According to DFT-PBEsol, CoCrCl6 (R-3, no. 148) has a volume of 19.2 Å³ per atom.

According to DFT-r2SCAN, CaAl2As2 (P63/mmc, no. 194) has a volume of 23.3 Å³ per atom.

According to rigid-ion Morse (force field), Mg2SiO4 (P-3m1) (-2.4% biaxial strain in the (0001) plane) has a volume of 10.4 Å³ per atom. Measurements on unstrained Mg2SiO4 (Pnma) find a volume of 10.36 Å³/atom (295 K, diffraction).

At the DFT-HSE06 level, Ta3Pd (Cmmm) shows a volume of 17.1 Å³ per atom.

According to DFT-r2SCAN, Nb3WFe2 (P4/mmm, no. 123) (spins antiparallel between neighbouring (100) planes) has a volume of 15.4 Å³ per atom.

According to PET-OMat-S (machine-learned potential), CuAl6 (C2/m) (at 5 GPa) has a volume of 14.8 Å³ per atom.

According to DFT-r2SCAN, MgIn2Ga (I-4m2) has a volume of 22.3 Å³ per atom.

According to optB88-vdW, BiSbSeTe2 (C2, no. 5) (at 1 GPa) has a volume of 32.5 Å³ per atom.

According to DFT-r2SCAN, Sn5STe4 (R-3m, no. 166) has a volume of 30.6 Å³ per atom.

At the DFT-PBEsol level, Pb5MgSe3Te3 (P3m1, no. 156) (-3% (11-20) biaxial strain) shows a volume of 28.4 Å³ per atom.

At the LAK level, silver (-1.5% (111) biaxial strain) (remark: doubtful: the k-mesh, or the interpolation on it, may be too coarse) shows a volume of 19.0 Å³ per atom. Experimentally, unstrained Ag (Fm-3m) has a volume of 17.06 Å³/atom (diffraction).

At the DFT-PBEsol level, titanium orthosilicate (I41/a, no. 88) (uniaxial [110] strain of +4.5%) shows a volume of 8.9 Å³ per atom.

At the PET-OMat-S (machine-learned potential) level, Y2TiCoSi2 (P-4m2) shows a volume of 18.9 Å³ per atom.

According to DFT-PBEsol, MnZn (P4/mmm) has a volume of 12.8 Å³ per atom. In experiments on MnZn (Pm-3m), the volume is 14.47 Å³/atom (diffraction).

According to PBEsol+U, UV2 (P6/mmm, no. 191) has a volume of 15.8 Å³ per atom.

According to r2SCAN+rVV10, Nb8Te3 (R-3m, no. 166) has a volume of 19.7 Å³ per atom.

According to BEEF-vdW, Mn2Co2Al7 (C2/m, no. 12) (remark: doubtful) has a volume of 13.6 Å³ per atom.

At the DFT-PBEsol level, Cr2Ni3 (I4/mmm) shows a volume of 10.6 Å³ per atom.

At the r2SCAN+D3(BJ) level, SnPt2Se6 (C2/m, no. 12) shows a volume of 23.4 Å³ per atom.

According to DFT-PBEsol, Li2MnZrSe4 (P2/m, no. 10) (spins antiparallel between neighbouring (010) planes) has a volume of 19.5 Å³ per atom.

At the PET-OMat-S (machine-learned potential) level, Sn7Se6Te (C2/m) shows a volume of 28.5 Å³ per atom.

According to DFT-r2SCAN, Cu2Ga2S3Te (C2, no. 5) has a volume of 20.6 Å³ per atom.

At the DFT-r2SCAN level, WRu2Ni3Al4 (P4mm, no. 99) (uniaxial [110] strain of +1%) shows a volume of 12.8 Å³ per atom.

According to CHGNet 0.3.0+D3(BJ) (machine-learned potential), CH7N7O4 (Pc) (at 3 GPa) (remark: doubtful: it relaxed to a cell whose proportions differ from the given one's by over 8%) has a volume of 7.8 Å³ per atom. Experiment gives CH7N7O4 (Pc) at ambient pressure a volume of 9.59 Å³/atom (293 K, diffraction).